{"compound": "NiIr", "space_group": "I4₁/amd", "method": "r2SCAN meta-GGA", "incompressibility [GPa]": 292}
{"compound": "GaAlSiO5", "space_group": "Pnma", "method": "r2SCAN meta-GGA", "incompressibility [GPa]": 168}
{"compound": "LiSr2Mg2AlN4", "space_group": "P1", "method": "r2SCAN meta-GGA", "incompressibility [GPa]": 101}
{"compound": "FePd₃", "space_group": "I4/mmm", "method": "r2SCAN meta-GGA", "incompressibility [GPa]": 184, "lab value": "FePd3 (atomically ordered cubic (Cu3Au type), Pm-3m): bulk modulus 183 GPa (high-pressure powder neutron diffraction)"}